Computed values

rock-salt CaTe (Fm-3m) (-3.6% biaxial strain in the (001) plane) was studied in PBEsol0, where its computed smallest direct gap equals 3.926 eV. Within r2SCAN, PdPtSi2 (Pmn21) (on the lattice of CoPtSi2) is found to have a density of states within about 0.2 eV of the Fermi level of 0.238 states/eV per atom. ordered Mg1.5Zn0.5IrSi (P3m1) was studied in r2SCAN, where its lattice constant a equals 4.133 Å, its lattice constant c equals 8.670 Å, its density equals 7.494 g/cm³ and its mean distance to the nearest neighbour equals 2.569 Å. Within r2SCAN, YRh2Sn (I4/mmm) is found to have a resistivity from phonons at 300 K (in the basal plane) of 42.68 μΩ cm, a resistivity from phonons at 300 K (along c) of 7.655 μΩ cm, an electron-phonon coupling constant λ of 0.259 and an electrons' mean free path at 300 K of 10.62 nm. SrAu2GeS2Se2 (C2) was studied in HSE06, where its volume equals 26.8 Å³ per atom. ordered In0.8Al0.2P0.8Sb0.2 (R3m) was studied in B1WC, where its computed smallest direct gap equals 0.933 eV. Within HSE06, BaMgS2 (Cmcm) is found to have a lattice constant a of 4.140 Å, a lattice constant b of 14.14 Å, a lattice constant c of 7.177 Å, a density of 3.570 g/cm³ and a mean distance to the nearest neighbour of 2.622 Å. Within PBEsol, SrMg2H6 (P4/mmm) (at 12 GPa) (remark: without LO-TO splitting) is found to have a highest zone-center phonon frequency of 2209 cm⁻¹. Within r2SCAN, BeLiAgGeS4 (I-4) (remark: doubtful) is found to have a hole mass (harmonic mean over directions) of 0.935 m_e. Within r2SCAN, zinc-blende Si0.5Ge0.5 (+1% uniaxial strain parallel to [110]) is found to have an energy relative to the unstrained cell of 0.979 meV/atom and a uniaxial stress, positive in tension of 1.566 GPa. WMo2S2Se4 (Cm) (-1.2% uniaxial strain parallel to [010]) was studied in rVV10 (remark: without LO-TO splitting), where its highest zone-center phonon frequency equals 389 cm⁻¹. Within PBEsol, LiInS2 (Pmn21) is found to have a computed band gap of 1.19 eV. Experimentally, LiInS2 (orthorhombic, Pna21) has a band gap of 3.57 eV. Within HSE06, Rh5Ni (P4/mmm) (+2% uniaxial strain parallel to [001]) is found to have a density of states within about 0.2 eV of the Fermi level of 0.855 states/eV per atom, an energy relative to the unstrained cell of 4.712 meV/atom and a uniaxial stress, positive in tension of 5.536 GPa. Cd2Zn4SeS5 (P1) (uniaxially strained by +3% along [001], zero transverse strain) was studied in r2SCAN, where its computed band gap equals 1.86 eV. Within PET-OMAD-S (machine-learned potential), CdHg2SeTe2 (I-4m2) (remark: without LO-TO splitting) is found to have a highest zone-center phonon frequency of 156 cm⁻¹. Within r2SCAN, V3Cr2W7 (Immm) is found to have a volume of 14.4 Å³ per atom. Within PBEsol, CsClF6 (R-3m) (-1% uniaxial strain parallel to [11-20]) (remark: without LO-TO splitting) is found to have a highest zone-center phonon frequency of 605 cm⁻¹. W2B (I4/mcm) (+1.5% uniaxial strain along [100]) was studied in SCAN+rVV10, where its volume equals 12.2 Å³ per atom. In experiments on unstrained W2B (I4/mcm), the volume is 12.26 Å³/atom (diffraction). Within r2SCAN, CaIn2PbBr6 (R3) (-1.5% uniaxial strain parallel to [0001]) (remark: without LO-TO splitting) is found to have a highest zone-center phonon frequency of 183 cm⁻¹. TaRuNiCu (Pmmm) was studied in HISS, where its volume equals 13.0 Å³ per atom. Sr2OPo (P4/nmm) was studied in PBEsol, where its hole mass (harmonic mean over directions) equals 0.503 m_e, its shear modulus (Hill average) equals 21.01 GPa, its Young's modulus (Hill average) equals 54.45 GPa, its elastic constant C11 equals 74.30 GPa and its elastic constant C12 equals 57.49 GPa. Al3B2As5 (R3m) was studied in r2SCANh, where its computed smallest direct gap equals 1.287 eV. Zr2Sn (Cmmm) was studied in r2SCAN, where its density of states within about 0.2 eV of the Fermi level equals 0.695 states/eV per atom. Within MS1, MgZn2O3 (I-4m2) ((001)-plane biaxial strain: -2%) is found to have a volume of 11.9 Å³ per atom.